Computed values

| formula | space group | case | functional | result | measured |
|---|---|---|---|---|---|
| EuLi4P3 | #123 | - | PBEsol | magnetic moment 0.81 Bohr magnetons per atom | - |
| InAl3Sb2As2 | #160 | (0001) biaxial strain, ε = -1.5% | HSE06 | volume 26.7 Å³ per atom | - |
| Cr3NiP4 | #8 | - | PET-OMat-S (machine-learned potential) | bulk modulus K 141 GPa | - |
| Sc2W2BC2 | #1 | - | HSE03 | electronic density of states near the Fermi level (within about 0.4 eV) 0.348 states/eV per atom | - |
| Mn13Fe3 | #38 | +2.4% biaxial strain in (100), no Poisson relaxation | SevenNet-0 (machine-learned potential) | strain energy 18.68 meV/atom; avg. in-plane stress (+ = tension) 10.74 GPa | - |
| Fe2AsO | #74 | - | CHGNet 0.3.0 (machine-learned potential) | volume 16.0 Å³ per atom | - |
| CdHgSSe | #46 | - | r2SCAN | ρ_calc 6.401 g cm⁻³; average nearest-neighbor distance ⟨d_NN⟩ 2.588 Å; lattice parameter a 8.539 Å; lattice parameter b 8.529 Å; cell length c 12.08 Å | - |
| SbIn3O6 | #11 | - | r2SCAN | orientationally averaged effective hole mass (harmonic average) 1.938 m_e | - |
| Hf2Ti2Al3 | #191 | +3% axial strain along [1-100] at fixed cross-section | AM05 | calculated electronic band gap 0.00 eV | - |
| MgPd5Hg2 | #139 | - | PBEsol | elastic constant C33 162.9 GPa; elastic constant C44 88.29 GPa; ν_H 0.365; polycrystalline longitudinal sound velocity 4.084 km s⁻¹; polycrystalline transverse sound velocity 1.885 km s⁻¹; elastic-constant Debye temperature T_D 251.1 K | - |
| CdY | Pm-3m | - | PBEsol | volume 25.0 Å³ per atom | volume 25.72 Å³/atom (diffraction) |
| Ti2H3Br3 | #38 | - | rev-vdW-DF2 | volume 21.9 Å³ per atom | - |